compound  space group  method  atomic volume [Å^3/atom]  lab value
C1 Ca12 Fe8 O48 Si3 Zr8  I-4, No. 82  r2SCAN+U  12.4  -
Br1 Pr1 Se1  P2₁/c, No. 14  r2SCAN+rVV10  31.2  -
ordered Hf₀.₅Ti₀.₅N  R-3m, No. 166  r2SCAN+rVV10  10.5  -
CaMgO₂ (calcium magnesium oxide)  R-3m, No. 166  r2SCAN+rVV10  11.4  -
Fe1 Gd1 Ni4  P-6m2, No. 187  DFT-r2SCAN  13.8  -
Cl8 Li2 Mg3  C2/m, No. 12  r2SCAN+rVV10  20.7  -
half-Heusler LiInGe  F-43m, No. 216  r2SCAN+rVV10  20.8  -
Au1 Na2  I4/mcm, No. 140  DFT-r2SCAN  24.9  volume = 25.31 Å³/atom (diffraction)
As2 C3 Ti5  R-3m, No. 166  DFT-r2SCAN  12.6  -
S4 Tl3  R-3m, No. 166  r2SCAN+rVV10  23.4  -
As1 In3 P2  Cc, No. 9  r2SCAN+rVV10  26.3  -
Ag1 Cu1 Si1 Te4 Zn1  I-4, No. 82  r2SCAN+rVV10  27.7  -